r²SCAN run on SnGe in Pmna finished: mean atomic volume = 29 Å3/atom
GFN1-xTB (tight binding) run on ZrSi2N4 in I-42d finished: mean atomic volume = 11 Å3/atom
GGA-PBE run on AlNi in R-3m finished: mean atomic volume = 13 Å3/atom [measured: AlNi (Pm-3m): volume 11.96 Å³/atom (diffraction)]
PET-OMAD-S (machine-learned potential) run on Al3InSb4 in P-43m finished: mean atomic volume = 30 Å3/atom
r²SCAN run on HfMoN2 in P-6m2 finished: mean atomic volume = 11 Å3/atom
PET-MAD-S 1.6 (machine-learned potential) run on eta-Hf3N2 in R-3m finished: mean atomic volume = 14 Å3/atom
SevenNet-l3i5 (machine-learned potential) run on α-Bi2Pd in C2/m finished: mean atomic volume = 26 Å3/atom [measured: volume 24.95 Å³/atom (diffraction)]
GGA-PBEsol run on ZnPt in P213 finished: mean atomic volume = 14 Å3/atom [measured: ZnPt (P4/mmm): volume 14.40 Å³/atom (diffraction)]
GGA-PBEsol run on Al2Ga2PAs2Sb in Cm finished: mean atomic volume = 24 Å3/atom
r²SCAN+D3(BJ) run on NbW2S6 in Cm finished: mean atomic volume = 18 Å3/atom
rev-vdW-DF2 run on CdCl2-type NiI2 (remark: not the ground state) finished: mean atomic volume = 29 Å3/atom
GGA-PBEsol run on Cs2Au2I5Br in Fmm2 (remark: doubtful) finished: mean atomic volume = 38 Å3/atom